Computed values

Janus SnSSe (space group P3m1), external pressure of 1 GPa by GW (G0W0 from PBE) -> calculated electronic band gap 1.2 eV [observed: SnSSe (alloy, P-3m1): band gap 1.59 eV (nanostructure, diffuse reflectance)]
Pb$_{4}$SSe$_{3}$ (space group P4/mmm), ε = -4.5% along [001], all other strain components zero by GFN1-xTB (tight binding) -> E$_{strained}$ − E$_{unstrained}$ 53.36 meV atom⁻¹, uniaxial stress (+ tensile, − compressive) -16.20 GPa